Simulation summary

At the PBE+D3(BJ) level, a two-dimensional structure of alpha-bismuth selenide (1 layer) shows a conduction-band effective mass of 0.11 mₑ. According to DFT-LDA, the (001) surface of LaNbO4 in I41/a (14.7 Å film) (remark: doubtful: it includes the strain energy of another functional's geometry) has a surface energy γ of 0.91 J m⁻². At the GGA-PBEsol level, diamond-cubic germanium (111) in #227 (10.0 Å film, hydrogen-capped) (remark: doubtful: it includes the strain energy of another functional's geometry) shows an E_surf with the bulk solid and H₂ molecules as reference states of 0.273 J m⁻². At the GGA-PBE level, PtGa2 in I4/mmm (under -0.8% of biaxial strain in the (001) plane) shows a unit-cell parameter a of 4.215 Å and a c-axis length of 6.085 Å. At the rev-vdW-DF2 level, a two-dimensional structure of HfZrS₄ in #12 (1 layer) shows a calculated lowest direct bandgap of 1.131 eV. At the PET-OMat-S (machine-learned potential) level, yttrium phosphide (001) in #225 (22.4 Å film) shows a surface energy γ of 0.72 J m⁻². At the GGA-PBE level, In₃Ga₃P₅As in #8 shows a unit-cell parameter a of 13.53 Å, a cell length b of 4.068 Å, a c-axis length of 11.57 Å and a conventional unit-cell parameter β of 115.3 degrees. At the r2SCAN meta-GGA level, the As_Si defect (next to 2 Ge, 2 Si and 8 Ti) in Ti₄Si₃Ge in #69 (8.33% As) shows a unit-cell parameter a of 7.264 Å, a cell length b of 7.462 Å, a c-axis length of 8.898 Å, an average nearest-neighbor distance at the 12-coordinate dopant site of 2.850 Å and a lattice volume change on a per-atom basis of 1.881 %. At the r2SCAN meta-GGA level, LuRu2Si2 in I4/mmm shows an electronic density of states near the Fermi level (within about 0.4 eV) of 0.449 states/eV per atom. At the vdW-DF-C09 level, niobium phosphide in #109 shows a calculated E_g of 0.00 eV. As measured, it has a band gap of 0 eV (non-centrosymmetric tetragonal, metallic, no gap). At the PBE+D3(BJ) level, a sheet of NbSnS2Se2 in P2/m (2 layers) (remark: doubtful: the cells may differ in a second way, such as a distortion that only some of them made, so their differences needn't come from the stated change) shows a cleavage energy of 0.43 J m⁻². According to GGA-PBE, the (10-10) surface of 4H-ZnS in P63mc (13.3 Å film) has a surface energy γ of 0.51 J m⁻². According to HSE06 hybrid DFT, Hf₃TiO₈ in #42 has a calculated largest E_g near the Fermi energy of 5.051 eV and a calculated E_LUMO − E_HOMO of 5.051 eV. At the GGA-PBE level, the (0001) surface of Mg in R-3m (13.1 Å film) shows an electronic density of states near the Fermi level (within about 0.2 eV) of 0.435 states/eV per atom. At the r2SCAN meta-GGA level, ZrTi₃N₄ in #12 shows a unit-cell parameter a of 5.301 Å, a cell length b of 3.062 Å, a c-axis length of 10.17 Å, a crystal density of 5.940 g/cm3, a mean nearest-neighbor separation of 2.149 Å and a mean Zr–neighbor distance (6 nearest neighbors) of 2.255 Å. According to r2SCAN+D3(BJ), lithium arsenide (112̄0) in #191 (11.3 Å film) (remark: doubtful: it includes the strain energy of another functional's geometry) has a surface energy γ of 0.67 J m⁻². According to GGA-PBE, iron (001) in #225 (13.6 Å film) (remark: doubtful) has a calculated E_g of 0.00 eV. When bulk Fe (phase not stated) is measured, the band gap is 0 eV (a metal, no gap). According to GGA-PBEsol, cubic YSn₃ has a formation energy from the elements of -0.52 eV/atom. When it is measured, the formation enthalpy is -0.5421 eV/atom (calorimetry). At the GGA-PBEsol level, Ru₃Ag (110) in #123 (5.7 Å film) shows a surface energy γ of 2.59 J m⁻². At the GGA-PBE level, the F_O defect (next to 1 Ta) in YScTa₂O₈ in #3 (1 in 16) shows a calculated largest E_g near the Fermi energy of 3.653 eV and a calculated E_LUMO − E_HOMO of 0.349 eV. At the GGA-PBEsol level, a neutral Si vacancy (site 1 of 11) in GeSi11 in Cm (36-atom cell, Ge-rich) (remark: doubtful) shows an E_f of 3.19 eV. According to GGA-PBEsol, beryllium carbide in #225 has a calculated largest E_g near the Fermi energy of 1.064 eV and a calculated E_LUMO − E_HOMO of 1.064 eV. At the PET-OMat-S (machine-learned potential) level, CaGa₂ in #194 shows a cell volume per atom of 21.6 Å³/atom. At the HSE06@PBE level, the (010) surface of Al6As4SbP in Cm (18.4 Å film) shows an electron affinity of 4.09 eV. According to PET-OMat-S (machine-learned potential), the S_As defect in Al₂PAs in #160 (under +1.5% of biaxial strain in the (0001) plane ({111} on the underlying cubic axes), 1 in 7) has a substitutional energy of -0.47 eV. According to GGA-PBEsol, LaH₂F in #191 has a unit-cell parameter a of 4.143 Å, a c-axis length of 4.614 Å, a crystal density of 3.872 g/cm3, a mean nearest-neighbor separation of 2.350 Å and a mean La–neighbor distance (8 nearest neighbors) of 2.371 Å. According to PBE+D3(BJ), Cu₃SbSe₄ in #121 has an electronic density of states near the Fermi level (within about 0.4 eV) of 0.452 states/eV per atom. According to GGA-PBE, Cd8TeSe7 in P3m1 has a calculated E_g of 0.46 eV. At the HSEsol level, the neutral Oᵢ defect in anatase (titanium dioxide) (30-atom cell) shows a calculated largest E_g near the Fermi energy of 3.864 eV and a calculated E_LUMO − E_HOMO of 3.864 eV. As measured, undoped TiO2 (anatase, I41/amd) has a band gap of 3.2 eV. According to PBE+D3(BJ), the (11-20) surface of Mg2SSe in P3m1 (10.3 Å film) has a calculated E_g of 2.87 eV. According to GGA-PBE, the neutral Va_P defect (site 1 of 4) in TaNb₆P₇ in #187 (42-atom cell) has an average outward displacement of the defect's nearest neighbors of -0.009 Å and a largest atomic shift in the host crystal of 0.047 Å. According to GGA-PBEsol, the Cd_Zn defect in kesterite CZTS (1 in 4) has a unit-cell parameter a of 5.408 Å, a c-axis length of 10.84 Å, an average nearest-neighbor distance at the 4-coordinate dopant site of 2.493 Å and a lattice volume change on a per-atom basis of 1.605 %.